formula & symmetry & system & functional & volume [Å³/atom] & expt. \\
\hline
hexagonal Na$_4$ScO$_2$F$_3$ & P6$_3$mc & - & DFT (r2SCAN) & 11.9 & - \\
tetragonal Mn$_2$MoO$_5$ & I4$_1$/amd & - & r2SCAN+U+rVV10 & 14.0 & - \\
alpha-NaOH & Cmcm & - & rev-vdW-DF2 & 10.8 & NaOH (P21/m): volume = 10.98 Å³/atom (diffraction) \\
trigonal Ba$_2$MgI$_6$ & P$\bar{3}$ & - & vdW-DF-cx & 37.4 & - \\
tetragonal Zr$_3$Nb$_6$Ga & P4/mmm & - & DFT-PBE & 19.3 & - \\
Zr3Fe2H8 & Cmmm & - & DFT (r2SCAN) & 8.5 & - \\
tetragonal YTi$_2$Ga$_4$ & I4/mmm & - & DFT-PBE & 17.9 & volume = 17.65 Å³/atom (diffraction) \\
orthorhombic CsUF$_4$ & Pnma & - & DFT (r2SCAN) & 18.0 & - \\
YRhIr & Cmcm & no spin & DFT (r2SCAN) & 17.7 & - \\
orthorhombic manganese tellurite & Pnma & - & DFT (r2SCAN) & 12.9 & - \\
monoclinic Sc$_2$Co$_3$Si$_5$ & C2/c & - & DFT (r2SCAN) & 13.6 & - \\
tetragonal Mn$_2$GeO$_6$ & P$\bar{4}$2$_1$m & - & DFT (r2SCAN) & 9.2 & - \\